{"compound": "(1 0 0)-oriented fcc rhodium surface", "method": "r²SCAN", "E_vac − EF [eV]": 5.1, "observed": "work function 5.3 eV (single crystal, (100) face, recommended value from a review of measurements)"}